Computed values

NaCoGe2O6 in C222 / PBE+U / lattice parameter a 5.817 angstrom / cell length b 10.07 angstrom / lattice parameter c 5.623 angstrom
GaAl4P4As in R3m, at 8 GPa / r2SCAN / lattice parameter a 3.798 angstrom / lattice parameter c 46.52 angstrom / volumetric mass density 3.228 g cm⁻³ / mean nearest-neighbour distance 2.316 angstrom / d_min(P–first shell) 2.308 angstrom / first-shell P bond distance (max.) 2.319 angstrom
B1 potassium fluoride / r2SCAN / lattice parameter a 5.316 angstrom / volumetric mass density 2.568 g cm⁻³ / mean nearest-neighbour distance 2.658 angstrom; vs experiment: a = 5.35 Å (experimental value quoted from Bührer), density 2.48 g/cm³ (cubic, 298 K)
Na3In in I4/mmm, 2 GPa / PBEsol / lattice parameter a 4.666 angstrom / lattice parameter c 9.469 angstrom / volumetric mass density 2.961 g cm⁻³ / mean nearest-neighbour distance 3.299 angstrom / d_min(Na–first shell) 3.299 angstrom / first-shell Na bond distance (max.) 3.324 angstrom